First-principles data

When AgMo3 [Pm-3m] is calculated with PET-OMAD-S (machine-learned potential), the volume per atom is 15.4 Å³ per atom.
We ran revPBE on Pt3NiSi4 [Pm] and found that its volume per atom is 14.8 Å³ per atom.
When β-quartz silicon(IV) oxide (-2.4% biaxial strain in the (0001) plane) is calculated with DFT-LDA, the hole effective mass (harmonic mean over directions) is 2.165 m_e.
We ran SevenNet-l3i5+D3(BJ) (machine-learned potential) on tungsten(IV) sulfide (WS2) [P63/mmc] (+1.5% biaxial strain in the (0001) plane) and found that its strain energy E_s is 6.905 meV per atom and its half-trace of the in-plane stress tensor (compression negative) is 4.095 GPa.
We ran HSE06 hybrid DFT on CsRbBr8 [Pc] and found that its calculated minimum direct band gap is 3.227 eV.
When nickel monosilicide (NiSi) [Pmmn] is calculated with DFT (PBEsol), the D_calc is 6.376 g cm⁻³, the ⟨d_NN⟩ is 2.334 Å, the cell parameter a is 2.945 Å, the b-axis length is 3.281 Å, the unit-cell edge length c is 4.678 Å and the shortest distance between nickel and a neighbouring atom is 2.334 Å. In the lab, it shows a = 3.021 Å (synchrotron powder XRD, on the paper's own axes). In the lab, NiSi (Pnma) shows a density of 5.927 g/cm³ (X-ray).
When InGa2Al5N8 [P-42m] (-1% biaxial strain in the (001) plane) is calculated with PET-OMat-S (machine-learned potential), the volume per atom is 11.4 Å³ per atom.
When TaGe2Sb [P3m1] is calculated with r2SCAN+rVV10 (remark: doubtful: it includes the strain energy of another functional's geometry), the E_f is 0.37 eV per atom.
We ran HSE06@PBE on CdZn2O3 [Cm] (+3% uniaxial strain along [100], other dimensions held) and found that its calculated minimum direct band gap is 1.704 eV.
We ran r2SCAN meta-GGA on Rb2AgInCl6 double perovskite (-1% biaxial strain in the (001) plane) and found that its strain energy E_s is 1.236 meV per atom and its half-trace of the in-plane stress tensor (compression negative) is -0.626 GPa.
When cadmium gallium oxide (CdGa2O4) [R3m] (+1.5% shear strain between [1-100] and [0001]) is calculated with HSE06@PBE, the calculated minimum direct band gap is 3.076 eV. Experiment gives unstrained CdGa2O4 (Fd-3m) a band gap of 3.5 eV (powder, diffuse reflectance).
We ran DFT (PBE) on WMoN2 [P-3m1] and found that its E_f is -0.31 eV per atom.
When LuBiAl2O6 [P4/mmm] is calculated with HSE06 hybrid DFT, the calculated minimum direct band gap is 4.303 eV.
We ran PET-OMat-S (machine-learned potential) on La2ZnTi3O10 [I-4m2] (at 12 GPa) and found that its volume per atom is 11.6 Å³ per atom.
We ran GW (G₀W₀@PBE) on zinc-blende ZnS [F-43m] (at 3 GPa) and found that its calculated minimum direct band gap is 3.319 eV. Experimentally, ZnS (cubic, F-43m) at ambient pressure has a band gap of 3.68 eV (298 K).
We ran PBE+U on VNbO4 [Pmma] (spins alternating (010) planes) and found that its magnetic moment per atom is 0.00 μB per atom.
When SrLaGaO4 [I4mm] (-1% biaxial strain in the (100) plane) is calculated with DFT (PBE), the strain energy E_s is 2.318 meV per atom and the half-trace of the in-plane stress tensor (compression negative) is -2.754 GPa.
We ran SevenNet-l3i5 (machine-learned potential) on Ba3Nb2SnO9 [Cmmm] and found that its Hill-averaged shear modulus G_H is 74.91 GPa, its Young's modulus (Voigt–Reuss–Hill average) is 191.6 GPa, its Poisson's ratio (Voigt–Reuss–Hill average) is 0.279, its longitudinal sound velocity v_l (polycrystalline) is 6.112 km/s, its polycrystalline transverse sound velocity is 3.385 km/s and its θ_D from the mean sound velocity is 459.7 K.
We ran PET-OMat-S (machine-learned potential) on ZrSnSe4 [Cmmm] and found that its lowest Γ-point phonon frequency excluding acoustic modes (imaginary reported as negative) is -46.27 cm^-1.
We ran DFT (PBEsol) on Ga3PAs2 [Cc] and found that its calculated E_gap is 0.87 eV.
We ran DFT-LDA on Pt2NiCu9 [P4/mmm] (-1% biaxial strain in the (110) plane) (remark: doubtful) and found that its N(E) within ~0.4 eV of E_F is 0.448 states/eV per atom.
When wurtzite InN [P63mc] (at 3 GPa) is calculated with DFT (PBE), the K_0 is 136 GPa. In the lab, InN (wurtzite, P63mc) at ambient pressure shows a bulk modulus of 139 GPa (from measured elastic constants).
When MgAg4Cd2Sn [R-3m] (-0.5% uniaxial strain along [0001]) is calculated with DFT (PBE), the volume per atom is 19.9 Å³ per atom.
We ran DFT (PBE) on Sr2Pd5Cd5 [P-6m2] (+2.4% biaxial strain in the (0001) plane) and found that its ε_⊥ (normal to the (0001) plane) is -1.877 %.
When Ge2SnS2Te [Imm2] is calculated with PBE0@PBE (remark: doubtful: the step to a band edge, which was taken from another method's bands, may not hold here), the calculated E_gap is 0.90 eV.
When Ag2FBr [Amm2] (at 8 GPa) is calculated with DFT (PBEsol), the volume per atom is 16.4 Å³ per atom.
We ran r2SCAN+D3(BJ) on LaBN2 [P-1] and found that its calculated minimum direct band gap is 2.691 eV.
We ran PBE0@PBE on cubic double perovskite Sr2ZnMoO6 and found that its calculated minimum direct band gap is 4.880 eV.
We ran DFT (PBEsol) on AgNi2Al [F-43m] and found that its volume per atom is 12.7 Å³ per atom.
When KScHf2O6 [Amm2] is calculated with DFT (PBEsol), the D_calc is 6.585 g cm⁻³, the ⟨d_NN⟩ is 2.081 Å, the cell parameter a is 8.130 Å, the b-axis length is 5.642 Å, the unit-cell edge length c is 5.904 Å and the mean bond length between the Sc site and its 11 nearest neighbours is 2.685 Å.
We ran DFT (PBEsol) on Lu4PdGe8 [Pmm2] (at 5 GPa) and found that its volume per atom is 18.1 Å³ per atom.
We ran PET-OMat-S (machine-learned potential) on Pt3PdSiGe3 [Pm] and found that its volume per atom is 16.4 Å³ per atom.